Simulation summary

r2SCAN meta-GGA predicts that SrZrO3 [Pnma, #62] has a compression modulus of 160 GPa. In the lab, SrZrO3 (Pnma) shows a bulk modulus of 157 GPa (powder, quoted from McKnight et al. and Knight and Bull).